DFT results

AM05 gives zinc-blende ZnSe in F-43m, No. 216 a cell volume per atom of 22.6 Å3/atom. Experimentally, it has a volume of 22.55 Å³/atom (diffraction).

DFT (LDA) gives AlIn2N3 in I-4m2, No. 119 a computed electronic band gap of 0.48 eV.

DFT-PBEsol predicts that rock-salt calcium sulphide in Fm-3m, No. 225 has a cell volume per atom of 22.4 Å3/atom. As measured, it has a volume of 23.03 Å³/atom (diffraction).

DFT (LDA) predicts that L21 GaNi2Ti has a cell volume per atom of 11.9 Å3/atom. Experimentally, it has a volume of 12.71 Å³/atom (diffraction).

DFT-PBEsol predicts that marcasite-type iron diselenide (-2.4% equibiaxial strain in (100)) has a longest Fe bond length in the first coordination shell of 2.321 Å and an out-of-plane strain normal to (100) of 1.639 %.

PBE+D3(BJ) predicts that cubic rubidium sulphide (under biaxial strain of +1.6% in the (001) plane, other dimensions fixed) (remark: doubtful) has a m_h* (harmonic average over directions) of 3.194 mₑ.

DFT (LDA) gives SrMg2N2 in P-3m1 (+1.6% uniaxial strain along [11-20], other dimensions held) a computed electronic band gap of 1.76 eV.

DFT-r2SCAN predicts that AlB2-type scandium diboride (+1.6% equibiaxial strain in (10-10)) has a computed electronic band gap of 0.00 eV. Experimentally, unstrained ScB2 (P6/mmm) has a band gap of 0 eV (a metal, no gap).

DFT-PBEsol predicts that 3R-copper(I) aluminate (at 12 gigapascals) has a directionally averaged long-wavelength refractive index of 2.412 and a birefringence Δn (n_e − n_o) of -0.398.

DFT-r2SCAN predicts that ordered Ti0.5Zr0.5C in I41/amd, No. 141 has a ΔE_f of -0.97 eV per atom.

PET-OMAD-S (machine-learned potential) gives K4Br3F in Pm-3m, No. 221 (remark: doubtful: the cell and its end members may not have kept one structure) a formation energy referenced to the Fm-3m phases of KF and KBr of 95.05 meV/atom.

PET-OMat-S+D3(BJ) (machine-learned potential) gives Sr2PI in R-3m, No. 166 a directionally averaged lattice thermal conductivity κ_L at room temperature of 2.425 W/(m·K), a lattice thermal conductivity perpendicular to the c axis at room temperature of 2.733 W/(m·K), a κ_L,c(300 K) of 1.807 W/(m·K) and a mean phonon thermal conductivity κ_ph at room temperature, excluding phonon-isotope scattering of 2.429 W/(m·K).